Computed values

1. inverse Heusler Mn2CoSi in F-43m: DFT (r2SCAN) cell volume per atom 11.2 A^3/atom
2. paramelaconite (Cu4O3): DFT (r2SCAN) largest local moment 0.57 μB, volume magnetization μ0M 0.00 T, energy gain of the FM state over the most stable alternative spin configuration -30 meV per magnetic atom; vs experiment: ordered moment 0.46 μB (for Cu, on Cu²⁺, the only magnetic site, by neutron diffraction, on a natural single crystal)
3. MoYC2 in Pnma: r²SCAN+rVV10 magnetization M 0.00 μB per atom
4. IrLa3Ge2 in Pnma: DFT-PBEsol cell volume per atom 25.6 A^3/atom
5. CuRh2Ti(111) slab in P4/mmm: DFT (r2SCAN) work function Φ 4.81 eV
6. Mg3ZnO4 in Cm, interstitial Zn: the study of a defect in DD-RSH-CAM (with r²SCAN's lattice and size correction) depth of the defect donor level below the conduction band edge (DD-RSH-CAM functional) 1.33 eV, DD-RSH-CAM depth of the defect's deepest level from the nearer band edge 1.33 eV
7. ZnMg2TeS2 in Cmc21: hybrid DFT (HSE06) magnetization M 0.00 μB per atom
8. trirutile MoCr2O6: DFT (r2SCAN) cell volume per atom 10.2 A^3/atom
9. Hf2ON2 in P1, interstitial K: the study of a defect (r²SCAN, against HSE06's band edges, with one trapped carrier's self-interaction removed) defect formation enthalpy at mid-gap EF under the growth conditions most favourable to the defect 4.72 eV, E_f(K_i) at EF = E_VBM + Eg/2 with μ_K at its elemental value 4.34 eV
10. U3SrK4O12(100) slab in Im-3m: DFT (r2SCAN) surface energy 0.71 J m⁻²
11. WIn6O12 in R-3: DFT-PBEsol K0 165 GPa
12. Ga3PdMg2(11-1) slab in Cm: DFT (r2SCAN) surface energy 1.02 J m⁻²